DFT results

When Ba2MgBi2 (Cmc21) is calculated with GGA-PBEsol, the average volume per atom is 38.9 Å³ per atom.
When NbWGe2Si2 (P4mm) is calculated with revTPSS, the average volume per atom is 14.6 Å³ per atom.
When Sb3AlN3P (P3m1) is calculated with HSE, the average volume per atom is 21.7 Å³ per atom.
We ran OFR2 on Cu2ZnBr4 (P-42m) and found that its average volume per atom is 24.3 Å³ per atom.
When LaYO2H2 (P-4m2) is calculated with MS1, the average volume per atom is 13.7 Å³ per atom.
We ran Stillinger-Weber (force field) on ordered Hg0.75Zn0.25Se (R3m) (+2% isotropic strain within the (11-20) plane) and found that its average volume per atom is 27.2 Å³ per atom.
We ran HSE on SrIrZn2 (R3m) (-1.5% isotropic strain within the (0001) plane) and found that its average volume per atom is 22.0 Å³ per atom.
When La2NiGaC (P4/mmm) is calculated with r²SCAN+rVV10, the average volume per atom is 21.1 Å³ per atom.
We ran HISS on Ga3Al2BP6 (P3m1) and found that its average volume per atom is 18.7 Å³ per atom.
When Ti2V2CN (Imm2) is calculated with DFT-LDA, the average volume per atom is 11.5 Å³ per atom.
We ran PET-OMAD-S (machine-learned potential) on Mg3RhCd2 (P4/mmm) and found that its average volume per atom is 18.2 Å³ per atom.
When CaMgIn (P4/nmm) (pressurized to 2 GPa) is calculated with r²SCAN, the average volume per atom is 26.5 Å³ per atom.
We ran AM05 on La2S2Te (Immm) and found that its average volume per atom is 35.4 Å³ per atom.
We ran BEEF-vdW on Y3PtNi2 (P4/mmm) and found that its average volume per atom is 20.3 Å³ per atom.
We ran r²SCAN+SOC on Y2ScCu (P4mm) and found that its average volume per atom is 25.0 Å³ per atom.
We ran rev-vdW-DF2 on SnCdS2 (P4/mmm) and found that its average volume per atom is 22.4 Å³ per atom.
We ran r²SCAN on MnGa4 (Im-3m) (+2% isotropic strain within the (111) plane) and found that its average volume per atom is 17.9 Å³ per atom.
When LaLuNb2O8 (Cm) (-1% biaxial strain in the (001) plane) is calculated with GGA-PBEsol, the average volume per atom is 13.0 Å³ per atom.
When Ga3AlN3Sb (Cm) (+1.2% isotropic strain within the (001) plane) is calculated with r²SCAN+D4, the average volume per atom is 14.5 Å³ per atom.
We ran HSE on Ag2Cu2Al7In (Fmm2) and found that its average volume per atom is 17.9 Å³ per atom.
We ran r²SCAN on Nb3Al3Si2C4 (P-3m1) and found that its average volume per atom is 12.4 Å³ per atom.
When TaTiC (Cm) is calculated with HSE, the average volume per atom is 13.3 Å³ per atom.
When Au2Ag2Al (I4/mmm) is calculated with MS-PBEl, the average volume per atom is 16.6 Å³ per atom.
We ran r²SCAN on BaAsF (Cmcm) (+2% isotropic strain within the (001) plane) and found that its average volume per atom is 24.8 Å³ per atom.
When TiIrRhAl (I-4m2) is calculated with GGA-PBEsol, the average volume per atom is 14.0 Å³ per atom.
We ran r²SCAN on Cs2Na2SeTe (P4mm) and found that its average volume per atom is 37.1 Å³ per atom.
We ran GGA-PBEsol on Mg3MoP4 (Pmn21) (under uniaxial strain of -1% in the [100] direction) and found that its average volume per atom is 23.4 Å³ per atom.
Experiment gives Rb2NaRhF6 (Fm-3m) a volume of 15.31 Å³/atom (diffraction). When Rb2NaRhF6 (Fm-3m) is calculated with GGA-PBEsol, the average volume per atom is 15.2 Å³ per atom.
We ran SevenNet-0 (machine-learned potential) on BaInGeH (P3m1) and found that its average volume per atom is 25.1 Å³ per atom.
We ran r²SCAN+rVV10+SOC on NbNiSi (P-62m) and found that its average volume per atom is 13.4 Å³ per atom.
When AuPt2Zn (P4/mmm) is calculated with GGA-PBEsol, the average volume per atom is 15.1 Å³ per atom.
When CaMg2Te3 (Immm) is calculated with MACE-MPA-0 (machine-learned potential), the average volume per atom is 28.8 Å³ per atom.